When orthorhombic Ag1 Ba2 Sr1 (space group Pnma) is calculated with r2SCAN meta-GGA, the lattice constant a is 8.619 angstrom, the unit-cell parameter b is 11.46 angstrom, the length of lattice vector c is 7.754 angstrom, the theoretical density is 4.077 g/cm3, the average nearest-neighbor distance ⟨d_NN⟩ is 3.375 angstrom and the min. internuclear distance is 3.273 angstrom.
We ran r2SCAN meta-GGA on tetragonal Ga1 In4 Mg5 (space group P4/mmm) and found that its lattice constant a is 3.203 angstrom and its length of lattice vector c is 21.32 angstrom.
When a Cd-for-Al substitution in trigonal Al3 Ca3 O14 Si2 Ta1 (space group P321) (1 in every 9 substituted) is calculated with HSE06 hybrid DFT, the lattice constant a is 8.089 angstrom, the length of lattice vector c is 4.956 angstrom, the average of the 4 shortest interatomic distances from the doping site is 2.114 angstrom and the ΔV/V (per-atom volumes) is 2.185 %.
We ran r2SCAN meta-GGA on orthorhombic Ge3 Rh5 (space group Pbam) and found that its lattice constant a is 5.480 angstrom, its unit-cell parameter b is 10.49 angstrom, its length of lattice vector c is 3.947 angstrom, its theoretical density is 10.72 g/cm3, its average nearest-neighbor distance ⟨d_NN⟩ is 2.430 angstrom and its min. internuclear distance is 2.398 angstrom. In the lab, it shows a = 5.42, b = 10.32, c = 3.96 Å (cell quoted from ICSD 42776, on the paper's own axes) and a density of 11 g/cm³ (calculated from X-ray cell).
When P substituting for O (next to 4 La) in La2SnO5 (space group Pbam) (1 in 20) is calculated with r2SCAN meta-GGA, the lattice constant a is 6.727 angstrom, the unit-cell parameter b is 9.799 angstrom, the length of lattice vector c is 3.447 angstrom, the average of the 4 shortest interatomic distances from the doping site is 2.637 angstrom and the ΔV/V (per-atom volumes) is 4.264 %.
When a (100) film of TlHF2 (about 9 Å thick (on the ordered crystal's own axes)) is calculated with GGA-PBEsol, the lattice constant a is 5.856 angstrom, the unit-cell parameter b is 7.066 angstrom and the vertical height h between the lowest and highest atoms is 7.027 angstrom.
When Ta4WMn5 (space group P4/mmm) is calculated with r2SCAN meta-GGA, the lattice constant a is 3.031 angstrom, the length of lattice vector c is 15.16 angstrom, the theoretical density is 14.09 g/cm3, the average nearest-neighbor distance ⟨d_NN⟩ is 2.612 angstrom and the min. internuclear distance is 2.592 angstrom.
When a Ni-for-Co substitution in hexagonal Co1 In1 Sc3 (space group P63/mmc) (1 in every 6 substituted) is calculated with r2SCAN meta-GGA, the lattice constant a is 6.915 angstrom, the length of lattice vector c is 5.067 angstrom, the average of the 8 shortest interatomic distances from the doping site is 2.507 angstrom and the ΔV/V (per-atom volumes) is 0.255 %.
When a Ta-for-Zr substitution in hexagonal Bi2 Fe1 Hf3 Zr3 (space group P-62m) (dopant: Ta, 16.7%) is calculated with r2SCAN meta-GGA, the lattice constant a is 7.843 angstrom, the length of lattice vector c is 3.621 angstrom, the average of the 13 shortest interatomic distances from the doping site is 3.234 angstrom and the ΔV/V (per-atom volumes) is -1.506 %.
When an Y-for-In substitution (6-fold site) in trigonal In3 Ni2 (space group P-3m1) (1 in every 18 substituted) is calculated with r2SCAN meta-GGA, the lattice constant a is 4.421 angstrom, the length of lattice vector c is 5.280 angstrom, the average of the 6 shortest interatomic distances from the doping site is 2.723 angstrom and the ΔV/V (per-atom volumes) is 1.580 %.
We ran r2SCAN meta-GGA on monoclinic Ru1 Si1 Ta1 (space group P21/m) and found that its lattice constant a is 6.409 angstrom, its unit-cell parameter b is 3.731 angstrom and its length of lattice vector c is 10.99 angstrom.
When a Pb-for-Sc substitution in wolframite-type ScNbO4 (1 in every 4 substituted) is calculated with r2SCAN meta-GGA, the lattice constant a is 4.888 angstrom, the unit-cell parameter b is 5.742 angstrom, the length of lattice vector c is 5.152 angstrom, the average of the 6 shortest interatomic distances from the doping site is 2.289 angstrom and the ΔV/V (per-atom volumes) is 3.499 %.
We ran GGA-PBEsol on a slab cut parallel to the (110) plane of In3 Pt1 Y4 (~10 Å thick, indexed on the ordered crystal's axes) and found that its lattice constant a is 4.964 angstrom, its unit-cell parameter b is 15.79 angstrom, its average nearest-neighbor distance ⟨d_NN⟩ is 3.063 angstrom and its vertical height h between the lowest and highest atoms is 7.696 angstrom.
We ran r2SCAN meta-GGA on orthorhombic Ti1 V5 W6 (space group Immm) and found that its lattice constant a is 4.350 angstrom, its unit-cell parameter b is 6.165 angstrom, its length of lattice vector c is 13.10 angstrom, its theoretical density is 13.29 g/cm3, its average nearest-neighbor distance ⟨d_NN⟩ is 2.652 angstrom and its min. internuclear distance is 2.646 angstrom.
We ran r2SCAN meta-GGA on an Ag-for-Ti substitution (6-fold site) in cubic Cu2 O1 Ti4 (space group Fd-3m) (1 in every 16 substituted) and found that its lattice constant a is 11.41 angstrom, its average of the 6 shortest interatomic distances from the doping site is 2.506 angstrom and its ΔV/V (per-atom volumes) is 0.531 %.
We ran r2SCAN meta-GGA on face-centered cubic Au and found that its lattice constant a is 4.124 angstrom. Experiment gives it a = 4.08 Å (fcc).